Task: estimate the r2SCAN meta-GGA result for TaVCo<sub>6</sub> (P-6m2, hexagonal).
Answer: volumetric mass density 10.91 g/cm³, nearest-neighbor distance averaged over all atoms 2.444 Å, a-axis length 5.038 Å, c-axis lattice parameter 4.052 Å and mean V-site bond distance (CN = 12) 2.516 Å

Task: estimate the DFT (PBEsol) result for CuGa5Te8 (P-42m).
Answer: volumetric mass density 5.807 g/cm³, nearest-neighbor distance averaged over all atoms 2.603 Å, a-axis length 5.881 Å, c-axis lattice parameter 11.85 Å and mean Te-site bond distance (CN = 3) 2.632 Å

Task: estimate the r2SCAN meta-GGA result for MgLu<sub>2</sub>TiO<sub>6</sub> (P4/mmm, tetragonal).
Answer: volumetric mass density 7.781 g/cm³, nearest-neighbor distance averaged over all atoms 2.018 Å, a-axis length 3.782 Å, c-axis lattice parameter 7.732 Å and mean Lu-site bond distance (CN = 12) 2.705 Å

Task: estimate the DFT (PBEsol) result for In<sub>3</sub>P<sub>2</sub>Sb (I-4m2, tetragonal).
Answer: volumetric mass density 5.172 g/cm³, nearest-neighbor distance averaged over all atoms 2.609 Å, a-axis length 4.317 Å, c-axis lattice parameter 18.20 Å and mean P-site bond distance (CN = 4) 2.578 Å

Q: What does r2SCAN meta-GGA give for 3C-SiC (F-43m)?
A: The volumetric mass density is 3.224 g/cm³, the nearest-neighbor distance averaged over all atoms is 1.886 Å, the a-axis length is 4.355 Å and the mean C-site bond distance (CN = 4) is 1.886 Å.
Experimentally, it has a density of 3.2 g/cm³ (β, powder) and a = 4.35 Å (fcc).

Q: What does DFT (PBE) give for PbS (P6<sub>3</sub>/mmc, hexagonal)?
A: The volumetric mass density is 6.034 g/cm³, the nearest-neighbor distance averaged over all atoms is 2.899 Å, the a-axis length is 5.021 Å, the c-axis lattice parameter is 6.032 Å and the mean Pb-site bond distance (CN = 4) is 2.928 Å.
When PbS (Fm-3m) is measured, the density is 7.596 g/cm³ (300 K).

Q: What does DFT-LDA give for Ti<sub>3</sub>SnC<sub>4</sub> (P-43m, cubic)?
A: The volumetric mass density is 4.850 g/cm³, the nearest-neighbor distance averaged over all atoms is 2.037 Å, the a-axis length is 4.737 Å and the mean Sn-site bond distance (CN = 4) is 2.149 Å.

Q: What does DFT (PBEsol) give for TaCo<sub>2</sub> (Fd-3m, cubic)?
A: The volumetric mass density is 13.54 g/cm³, the nearest-neighbor distance averaged over all atoms is 2.484 Å, the a-axis length is 6.643 Å and the mean Ta-site bond distance (CN = 16) is 2.785 Å.
Experiment gives it a = 6.752 Å (C15). Experiment gives TaCo2 (α, MgZn2 type, P63/mmc) a density of 12.73 g/cm³ (X-ray density, X-ray diffraction).

Task: estimate the r2SCAN meta-GGA result for In8P3As5 (Pm) (Pm order with 50% unlike pairs).
Answer: volumetric mass density 5.246 g/cm³, nearest-neighbor distance averaged over all atoms 2.590 Å, a-axis length 7.386 Å, lattice constant b 4.266 Å, c-axis lattice parameter 14.14 Å and β (conventional cell) 100.1 deg

Q: What does DFT (PBE) give for willemite-II Si<sub>3</sub>N<sub>4</sub> (I-43d, cubic) (biaxially strained by +3% in the (001) plane)?
A: The volumetric mass density is 3.314 g/cm³, the nearest-neighbor distance averaged over all atoms is 1.770 Å, the d<sub>min</sub>(N–first shell) is 1.770 Å, the first-shell N bond distance (max.) is 1.781 Å and the strain along the (001) plane normal is -2.955 %.
When unstrained Si3N4 (phase not stated) is measured, the density is 3.18 g/cm³ (ceramic, >99% pure).

Task: estimate the DFT (PBE) result for CrVO3 (R-3).
Answer: volumetric mass density 5.053 g/cm³, nearest-neighbor distance averaged over all atoms 1.978 Å, a-axis length 4.997 Å, c-axis lattice parameter 13.76 Å and mean V-site bond distance (CN = 3) 1.987 Å

Task: estimate the DFT (PBEsol) result for Nb<sub>4</sub>ZrN<sub>5</sub> (R-3m, rhombohedral).
Answer: volumetric mass density 8.253 g/cm³, nearest-neighbor distance averaged over all atoms 2.196 Å, a-axis length 3.118 Å, c-axis lattice parameter 38.20 Å and mean Nb-site bond distance (CN = 6) 2.196 Å

Q: What does DFT (PBEsol) give for YMnAl (P4/nmm, tetragonal)?
A: The volumetric mass density is 4.794 g/cm³, the nearest-neighbor distance averaged over all atoms is 2.668 Å, the a-axis length is 4.187 Å, the c-axis lattice parameter is 6.749 Å and the mean Al-site bond distance (CN = 4) is 2.503 Å.

Q: What does DFT (PBEsol) give for WP (P-6m2, hexagonal)?
A: The volumetric mass density is 12.49 g/cm³, the nearest-neighbor distance averaged over all atoms is 2.448 Å, the a-axis length is 3.212 Å, the c-axis lattice parameter is 3.195 Å and the mean W-site bond distance (CN = 6) is 2.448 Å.
Measurements on WP (MnP type, Pnma) find a density of 12.06 g/cm³ (direct density measurement).

Task: estimate the DFT (PBE) result for NaH (Fm-3m, cubic) (biaxially strained by +1% in the (001) plane).
Answer: volumetric mass density 1.388 g/cm³, nearest-neighbor distance averaged over all atoms 2.405 Å, d<sub>min</sub>(Na–first shell) 2.405 Å, first-shell Na bond distance (max.) 2.443 Å and strain along the (001) plane normal -0.581 %
In experiments on unstrained NaH (rock-salt, Fm-3m), the density is 1.396 g/cm³.

Q: What does DFT (PBEsol) give for ZrTi3Si3Ge (Pm)?
A: The volumetric mass density is 5.242 g/cm³, the nearest-neighbor distance averaged over all atoms is 2.509 Å, the a-axis length is 5.092 Å, the lattice constant b is 3.641 Å, the c-axis lattice parameter is 7.147 Å and the β (conventional cell) is 110.5 deg.

Task: estimate the DFT (PBE) result for CaCd2P2 (P-3m1).
Answer: volumetric mass density 4.764 g/cm³, nearest-neighbor distance averaged over all atoms 2.712 Å, a-axis length 4.316 Å, c-axis lattice parameter 7.062 Å and mean P-site bond distance (CN = 7) 2.823 Å
In experiments on it, the density is 4.87 g/cm³ (CaAl2Si2 type, X-ray density, X-ray diffraction) and a = 4.277, c = 7.031 Å (diffraction).

Task: estimate the DFT (PBEsol) result for ReNiBi (F-43m).
Answer: volumetric mass density 13.75 g/cm³, nearest-neighbor distance averaged over all atoms 2.611 Å, a-axis length 6.030 Å and mean Bi-site bond distance (CN = 4) 2.611 Å

Task: estimate the DFT (PBEsol) result for B2 MnPd (Pm-3m) (+0.5% biaxial strain in the (001) plane).
Answer: volumetric mass density 9.547 g/cm³, nearest-neighbor distance averaged over all atoms 2.632 Å, d<sub>min</sub>(Mn–first shell) 2.632 Å, first-shell Mn bond distance (max.) 2.632 Å and strain along the (001) plane normal -2.062 %

Task: estimate the DFT (PBEsol) result for Hf<sub>3</sub>SnO<sub>8</sub> (Pmm2, orthorhombic).
Answer: volumetric mass density 9.733 g/cm³, nearest-neighbor distance averaged over all atoms 2.040 Å, a-axis length 3.548 Å, lattice constant b 7.178 Å, c-axis lattice parameter 5.239 Å and mean Sn-site bond distance (CN = 4) 2.041 Å

Q: What does DFT (PBE) give for AuAgCd<sub>6</sub> (R-3m, rhombohedral)?
A: The volumetric mass density is 9.811 g/cm³, the nearest-neighbor distance averaged over all atoms is 2.976 Å, the a-axis length is 4.885 Å, the c-axis lattice parameter is 24.06 Å and the avg. 1NN shell distance (Cd site) is 3.049 Å.

Task: estimate the DFT (PBE) result for chalcopyrite CuAlSe<sub>2</sub>.
Answer: volumetric mass density 4.616 g/cm³, nearest-neighbor distance averaged over all atoms 2.436 Å, a-axis length 5.658 Å, c-axis lattice parameter 11.17 Å and mean Al-site bond distance (CN = 4) 2.432 Å
In the lab, it shows a density of 4.7 g/cm³ (chalcopyrite) and a = 5.617, c = 10.92 Å (chalcopyrite, 298 K).

Task: estimate the DFT (PBEsol) result for NiIn<sub>2</sub> (P-3m1, trigonal).
Answer: volumetric mass density 8.478 g/cm³, nearest-neighbor distance averaged over all atoms 2.626 Å, a-axis length 3.191 Å, c-axis lattice parameter 6.405 Å and mean In-site bond distance (CN = 3) 2.626 Å

Q: What does PBE+D3(BJ) give for Hf<sub>3</sub>PtS<sub>3</sub>Se<sub>5</sub> (P3m1, trigonal)?
A: The volumetric mass density is 7.516 g/cm³, the nearest-neighbor distance averaged over all atoms is 2.567 Å, the a-axis length is 3.679 Å, the c-axis lattice parameter is 23.03 Å and the mean Pt-site bond distance (CN = 6) is 2.507 Å.

Task: estimate the DFT (PBE) result for ZrSiO4 (P-3m1).
Answer: volumetric mass density 2.210 g/cm³, nearest-neighbor distance averaged over all atoms 1.757 Å and a-axis length 5.567 Å
When ZrSiO4 (zircon (high), I41/amd) is measured, the density is 4.68 g/cm³.

Task: estimate the DFT (PBEsol) result for ZnCu (P4mm, tetragonal).
Answer: volumetric mass density 8.689 g/cm³, nearest-neighbor distance averaged over all atoms 2.502 Å, a-axis length 2.980 Å, c-axis lattice parameter 8.322 Å and avg. 1NN shell distance (Zn site) 2.661 Å
Measurements on ZnCu (zhanghengite, Pm-3m) find a density of 8.32 g/cm³ (calculated from X-ray cell).

Task: estimate the DFT (PBEsol) result for Fe3PdB2 (Fmm2).
Answer: volumetric mass density 8.585 g/cm³, nearest-neighbor distance averaged over all atoms 2.180 Å, a-axis length 4.334 Å, lattice constant b 7.249 Å, c-axis lattice parameter 7.278 Å and mean Pd-site bond distance (CN = 15) 2.540 Å

Q: What does DFT (PBEsol) give for MoSi<sub>2</sub> (P6/mmm, hexagonal)?
A: The volumetric mass density is 6.171 g/cm³, the nearest-neighbor distance averaged over all atoms is 2.507 Å, the a-axis length is 4.289 Å, the c-axis lattice parameter is 2.570 Å and the shortest distance between molybdenum and a neighbouring atom is 2.570 Å.
Experiment gives MoSi2 (tetragonal, I4/mmm) a density of 6.24 g/cm³ (theoretical density).

Q: What does DFT (PBEsol) give for PbRuO3Se (Amm2)?
A: The volumetric mass density is 7.723 g/cm³, the nearest-neighbor distance averaged over all atoms is 2.075 Å, the a-axis length is 3.371 Å, the lattice constant b is 6.488 Å, the c-axis lattice parameter is 8.557 Å and the mean Se-site bond distance (CN = 2) is 2.468 Å.

Task: estimate the DFT (PBEsol) result for Al6N5P (P3m1).
Answer: volumetric mass density 3.097 g/cm³, nearest-neighbor distance averaged over all atoms 1.933 Å, a-axis length 3.203 Å, c-axis lattice parameter 15.86 Å and avg. 1NN shell distance (Al site) 1.923 Å

Q: What does DFT (PBEsol) give for fluorite-type NiSi<sub>2</sub>?
A: The volumetric mass density is 4.877 g/cm³, the nearest-neighbor distance averaged over all atoms is 2.333 Å, the a-axis length is 5.388 Å and the mean Ni-site bond distance (CN = 8) is 2.333 Å.
Experiment gives it a density of 4.83 g/cm³ (cubic, 298 K) and a = 5.39 Å (fluorite).

Q: What does DFT (PBEsol) give for CuGe<sub>3</sub>Se<sub>3</sub>Te (P4/mmm, tetragonal)?
A: The volumetric mass density is 6.398 g/cm³, the nearest-neighbor distance averaged over all atoms is 2.721 Å, the a-axis length is 5.551 Å, the c-axis lattice parameter is 5.442 Å and the mean Cu-site bond distance (CN = 6) is 2.757 Å.